AgMg2InTe4 (I-42m) was studied in DFT (PBEsol), where its mean atomic volume equals 33.2 Å3/atom.
Within DFT (r2SCAN), GaAl2N3 (Cmc2_1) is found to have a rigidity modulus of 126 GPa and a modulus of elasticity in tension of 314 GPa.
a Pd3B(0 1 0) slab (Pnma) was studied in DFT (r2SCAN) (remark: on (010), next to Pd), where its energy barrier for dissociating gaseous H2O on the surface (r²SCAN) equals 0.66 eV, its energy barrier for H2O dissociation from the molecularly adsorbed state (r²SCAN) equals 1.25 eV, its energy of the H2O dissociation transition state with the r2SCAN functional equals 0.658 eV and its energy of dissociatively adsorbed H2O with adjacent fragments, using the r²SCAN functional equals -0.08 eV.
Within DFT (PBEsol), V6Si5 (Ibam) is found to have a formation energy from the elements of -0.61 eV per atom. As measured, V6Si5 (Ibam) has a formation enthalpy of -557 kJ/mol (give or take 0.021).
Y2Fe2Si2B (C2/m) was studied in DFT (r2SCAN), where its mean atomic volume equals 16.0 Å3/atom.
Within r2SCAN+rVV10, LiGeSbTe3 (P3m1) is found to have a formation energy from the elements of -0.34 eV per atom.
Ti2SnO6 (P-31m) was studied in r2SCANh, where its net magnetic moment μ equals 0.00 μB per atom.
orthorhombic GdVO3 was studied in r2SCAN+U, where its largest atom-resolved magnetic moment equals 6.84 Bohr magnetons, its magnetization equals 1.01 T and its E(lowest non-FM order) − E(FM) equals -17 meV per magnetic atom.
Within G0W0 with the Bethe-Salpeter equation (from r2SCAN), Sc2Te5O13 (P-1) (remark: estimated for the indirect exciton, with the direct one at 4.27 eV) is found to have a calculated optical bandgap at the G0W0/BSE level of 4.06 eV.
Within a hybrid's calculation of manganese's light (HSE06 ΔSCF on r2SCAN+U's structure, scaled to measurement), Sr4SnO6 (R-3c) (ion: Mn4+) is found to have a Mn⁴⁺ ²E emission energy of 1.83 eV.
Within hybrid DFT (HSE06), PbHfO4 (I4_1/a) is found to have a calculated direct band gap of 2.90 eV.
Within r2SCAN+rVV10, Cd8Zn23MnTe32 (P-42m) is found to have a B_0 of 49 GPa.
Within r2SCAN+rVV10, TbRuCu (Imma) is found to have a mean atomic volume of 16.7 Å3/atom.
a CaMgSi(1 0 2) slab (Pnma) was studied in DFT (PBEsol), where its γ_surf equals 0.98 J m⁻².
Within DFT (r2SCAN), a NaRuAs(0 0 1) slab (P4/nmm) is found to have a r2SCAN molecular adsorption energy of CH4 of -0.09 eV.
The sulfur interstitial (S_i) in PtSi64 (R-3m) was studied in DFT (r2SCAN) (remark: with the framework broken), where its S–host binding energy for a single guest atom equals -1.31 eV.
Within DFT (r2SCAN), Li2Ag5Cd (Pbam) is found to have a volumetric mass density of 8.15 g/cm³, a signed distance to the hull of all other phases (positive above) of 8 meV atom⁻¹, an atomization energy per atom of 2.46 eV per atom and a DOS at the Fermi level of 0.28 per eV per atom.
A neutral missing sulfur atom (VS) in Pd6Ag2S (Fm-3m) was studied in DFT (r2SCAN), where its change in net magnetic moment per vacancy equals 0.00 Bohr magnetons.
Within DFT (r2SCAN), Mg2RhZn3 (R-3m) is found to have a B_0 of 101 GPa.
Within DFT (r2SCAN), a ScMo(3 3 1) slab (Fd-3m) is found to have an electron work function of 3.39 eV.
Within DFT (r2SCAN), a Zn2Sn2AsP3(2 0 -1) slab (C2) is found to have a γ_surf of 0.78 J m⁻².
a HfTi5N4(1 1 -2) slab (C2/m) was studied in DFT (r2SCAN), where its γ_surf equals 1.74 J m⁻².
N-Nb2O5 (C2/m) was studied in hybrid DFT (HSE06), where its net magnetic moment μ equals 0.00 μB per atom.
Within DFT (r2SCAN), Ba8AgTa7O16N8 (P4mm) is found to have a largest atom-resolved magnetic moment of 1.48 Bohr magnetons and a magnetization of 0.08 T.